Simulation summary

Task: estimate the r2SCAN with HSE06 band edges result for the point defect W$_{\mathrm{Sb}}$ in trirutile ZnSb$_2$O$_6$ (remark: further charges may be stable).
Answer: ε(+1/0) − E$_v$ 2.61 eV and donor ionization energy (+1/0) 0.16 eV

Q: What does GW (G0W0@r2SCAN) give for Ti$_3$La$_2$BaO$_{10}$ (space group Cmcm)?
A: The calculated minimum direct band gap is 3.81 eV, the calculated band gap including spin-orbit coupling is 3.75 eV and the calculated spin-orbit-corrected direct band-gap energy is 3.77 eV.
As measured, Ti3La2BaO10 (C222) has a band gap of 3.33 eV (powder, diffuse reflectance).